Computed values

| formula | space group | system | theory | remark | result | observed |
|---|---|---|---|---|---|---|
| AlGaS4Zn | I-4, no. 82 | -1.2% isotropic strain within the (001) plane | PBEsol | - | strain-induced change in total energy 1.417 meV/atom; half-trace of the in-plane stress tensor (compression negative) -0.846 GPa | - |
| HfPd | P4/nmm, no. 129 | +3% biaxial strain parallel to (110), zero out-of-plane strain | r2SCAN+rVV10 | - | DOS near EF (about ±0.2 eV) 0.888 states/eV per atom; mean Fermi speed 2.341 10⁵ m/s | - |
| ordered In0.3Ga0.1Al0.6As0.6Sb0.4 | C2, no. 5 | +2% uniaxial strain parallel to [100] | sX-LDA | - | calculated direct band gap 0.927 eV | - |
| C4Hf3Sn | Pm, no. 6 | - | LAK | - | DOS near EF (about ±0.2 eV) 0.305 states/eV per atom | - |
| GeMn2 | P6_3/mmc, no. 194 | - | LDA | - | net magnetic moment μ 1.02 μB/atom | - |
| IrMnSnTi | F-43m, no. 216 | - | MACE-MPA-0 (machine-learned potential) | - | V/N 15.6 Å³/atom | - |
| C7H4NiO2S7 | C2/c, no. 15 | pressure: 2 GPa | r2SCAN+D3(BJ) | - | unit cell dimension a 11.37 Å; lattice constant b 15.64 Å; cell length c 7.875 Å; density 2.377 g/cc; average nearest-neighbor distance ⟨dNN⟩ 1.441 Å; d_min(H–first shell) 1.086 Å | - |
| rutile SnO2 | P42/mnm | -1.5% biaxial strain in the (100) plane | r2SCAN | - | orientationally averaged effective hole mass (harmonic average) 1.509 m_0; strain-induced change in total energy 5.232 meV/atom; half-trace of the in-plane stress tensor (compression negative) -4.297 GPa | - |
| S3Zr | P2_1/m, no. 11 | -2.25% strain along the [001] axis, no transverse cell relaxation | r2SCAN+D3(BJ) | - | calculated energy gap 1.46 eV | unstrained S3Zr (P21/m): band gap 1.91 eV |
| CuIn2Sn2 | C2/m, no. 12 | - | PBEsol | doubtful | DOS near EF (about ±0.2 eV) 0.378 states/eV per atom | - |
| BiCa2O6Os | R-3, no. 148 | - | MACE-MPA-0 (machine-learned potential) | - | formation energy per atom -2.00 eV per atom | - |
| HfLaO6Sb | P312, no. 149 | -0.5% isotropic strain within the (11-20) plane | r2SCAN | - | strain perpendicular to the (11-20) plane 0.456 % | - |
| ordered RbAg3Sn0.5Ge0.5 | R3m, no. 160 | - | r2SCAN | - | formation energy per atom -0.01 eV per atom | - |
| BaBiKTe3 | P2_1/m, no. 11 | - | ωB97X | - | calculated direct band gap 6.280 eV | - |
| AgIr6Ni | P4/mmm, no. 123 | - | r2SCAN-L | - | formation energy per atom 0.26 eV per atom | - |
| NdMgPO | R-3m | - | MACE-MPA-0 (machine-learned potential) | - | C44 61.98 GPa; Poisson's ratio (Voigt–Reuss–Hill average) 0.259; isotropic aggregate VP 5.748 km/s; speed of sound (shear waves, polycrystal) 3.279 km/s; θD from elastic constants 407.7 K | - |
| CoCu3 | Cmcm, no. 63 | ↑↑↓↓ spin order | PBEsol+SOC | - | DOS near EF (about ±0.4 eV) 0.930 states/eV per atom; maximum atom-resolved spin moment 1.279 Bohr magnetons; largest orbital moment magnitude on any atom 0.098 Bohr magnetons; energy relative to the state initialized with parallel spins 117.1 meV per Co atom | - |
| Al2O5Ti | Pnnm, no. 58 | at the lattice parameters of Al2SiO5 | HSE06 | - | calculated energy gap 5.80 eV | - |
| MoPt4 | I4/mmm, no. 139 | - | PET-MAD-S 1.6 (machine-learned potential) | - | minimum optical phonon frequency ω_min at the Γ point (imaginary modes negative) 54.05 cm^-1 | - |
| BaIr2Sn5 | Immm, no. 71 | - | r2SCAN | - | density 9.140 g/cc; average nearest-neighbor distance ⟨dNN⟩ 2.744 Å; unit cell dimension a 4.477 Å; lattice constant b 7.584 Å; cell length c 11.94 Å; first-shell ⟨d⟩ at the Sn site 2.739 Å | - |
| Fe5CoPd2Ni2 | P4/mmm | -2% biaxial strain in the (001) plane | PBEsol | - | strain perpendicular to the (001) plane 2.680 % | - |
| Ge3Mo5 | I4/mcm, no. 140 | - | PBEsol | - | DOS near EF (about ±0.4 eV) 0.674 states/eV per atom | - |
| CaBeAsH | P3m1 | on the lattice of CaBePH | SevenNet-0 (machine-learned potential) | - | bulk modulus 78 GPa | - |
| Cu2S4SiSr | P-42c, no. 112 | pressure: 4.5 GPa | r2SCAN | - | orientationally averaged effective hole mass (harmonic average) 1.396 m_0 | - |
| Sr2VGeO6 | Fm-3m | +2.25% shear strain between [001] and [110] | r2SCAN | doubtful: the cells may differ in a second way, such as a distortion that only some of them made, so their differences needn't come from the stated change | calculated energy gap 0.00 eV | - |
| InS | Pnnm | +3.38% shear strain between [010] and [100] | LDA | doubtful: it relaxed to a cell whose proportions differ from the given one's by over 8% | median optical excitation energy 3.739 eV; strain-induced change in total energy 2.887 meV/atom; shear stress τ 1.239 GPa | - |
| Bi2O7Si2 | C2/m, no. 12 | - | MACE-MPA-0 (machine-learned potential) | - | minimum optical phonon frequency ω_min at the Γ point (imaginary modes negative) 59.22 cm^-1 | - |
| Mg2SiO4 | P-3m1 | -0.8% biaxial strain in the (0001) plane | PET-MAD-S 1.6 (machine-learned potential) | - | V/N 10.3 Å³/atom | unstrained Mg2SiO4 (Pnma): volume 10.36 Å³/atom (295 K, diffraction) |
| Hf2CS MAX phase | P63/mmc | - | PBEsol | - | C33 359.1 GPa; C44 166.9 GPa; Poisson's ratio (Voigt–Reuss–Hill average) 0.214; isotropic aggregate VP 5.726 km/s; speed of sound (shear waves, polycrystal) 3.454 km/s; θD from elastic constants 466.8 K | - |
| Al2C2CrZr3 | P3m1, no. 156 | - | r2SCAN | - | DOS near EF (about ±0.2 eV) 0.449 states/eV per atom; maximum atom-resolved spin moment 0.000 Bohr magnetons | - |
| RaPb2P2 | P-3m1 | - | TM | - | V/N 31.2 Å³/atom | - |
| Al6CoCr4Fe | Amm2, no. 38 | - | PBEsol | not the ground state | density 5.250 g/cc; average nearest-neighbor distance ⟨dNN⟩ 2.529 Å; unit cell dimension a 5.886 Å; lattice constant b 4.153 Å; cell length c 12.54 Å; first-shell ⟨d⟩ at the Cr site 2.696 Å | - |